Calculated properties

| Crystal | Space group | Method | Remark | Average volume per atom [A^3/atom] | experiment |
|---|---|---|---|---|---|
| IrNi6Ag5 intermetallic | Immm, no. 71 | r²SCAN | doubtful | 13.6 | - |
| Cu3Ga3S4O2 | P-1, no. 2 | GGA-PBEsol | - | 15.8 | - |
| Cd2SiGeP3As | P1, no. 1 | HSE | - | 22.5 | - |
| Ta2NbSe12I | P-421c | GGA-PBEsol | - | 26.2 | - |
| SrPd2InSi | P4/nmm | CHGNet 0.3.0 (machine-learned potential) | - | 21.0 | - |
| Y2HfGa2 intermetallic | P4/mbm, no. 127 | r²SCAN | - | 23.3 | - |
| Hg3Te2Se | Pm, no. 6 | Stillinger-Weber (force field) | - | 31.8 | - |
| MgZn2SSe2 | P3m1, no. 156 | HSE | - | 23.0 | - |
| Ba4Cu4P2SbAs | Imm2 | PET-MAD-S 1.6 (machine-learned potential) | - | 25.3 | - |
| Ga12Sn3Sb6TeS2 | Fmm2 | MACE-MPA-0+D3(BJ) (machine-learned potential) | - | 27.5 | - |
| barium lanthanum titanium nitride (BaLaTi2N5) | P4/mmm, no. 123 | r²SCAN | - | 14.3 | - |
| CsRbPbCd2Se4 | Cm, no. 8 | GGA-PBEsol | - | 31.3 | - |
| Sb4As2TeSe3 | Cm, no. 8 | rev-vdW-DF2 | - | 27.3 | - |
| cadmium telluride (CdTe) | - | BLYP | - | 37.9 | volume 34.01 Å³/atom (diffraction) |
| monoclinic wolframite-type CuWO4 | P2/c, no. 13 | HSE | not the ground state | 11.0 | CuWO4 (P-1): volume 11.02 Å³/atom (diffraction) |
| Sn4GeS5Se5 | Cm, no. 8 | r2SCAN+D3(BJ) | - | 24.0 | - |
| Sc3As2Te | C2/m | HSE | - | 21.9 | - |
| AuCu2Ag4In2 intermetallic | Cm, no. 8 | LDA | - | 16.1 | - |
| molybdenum oxide (Mo2O3) | R-3c, no. 167 | GGA-PBEsol | - | 10.3 | - |
| Ti2TaSi6 | C222 | PET-OMAD-S (machine-learned potential) | - | 14.0 | - |
| Mo2STeSe2 | Pm | rev-vdW-DF2 | - | 21.2 | - |
| V2Ir3Al | P4/mmm | GGA-PBEsol | - | 13.5 | - |
| Y6AgAuZn4 intermetallic | I4/mmm, no. 139 | PET-MAD-S 1.6 (machine-learned potential) | - | 22.9 | - |
| HgSiO3 | R-3c, no. 167 | HSE | - | 9.5 | - |
| lead tin magnesium selenide (PbSnMgSe3) | C2, no. 5 | HSE | - | 25.9 | - |
| trigonal K2GeF6 | - | GGA-PBEsol | - | 14.2 | volume 14.13 Å³/atom (diffraction) |
| MgAg3ZnGa intermetallic | P21/m, no. 11 | r2SCAN+SOC | - | 17.0 | - |
| Fe8Co2Pd4CuNi | I4/mmm, no. 139 | EAM (force field) | - | 12.5 | - |
| iron silicide (Fe5Si) | Cmmm, no. 65 | PET-OMat-S (machine-learned potential) | - | 11.2 | - |
| Cu3TaNbO8 | P1 | HSE | not the ground state | 11.6 | - |
| La3CoAl3Si2 | P-62m | r2SCAN+rVV10 | - | 21.4 | - |
| YSiTe3 | P-31m, no. 162 | rVV10 | - | 33.6 | - |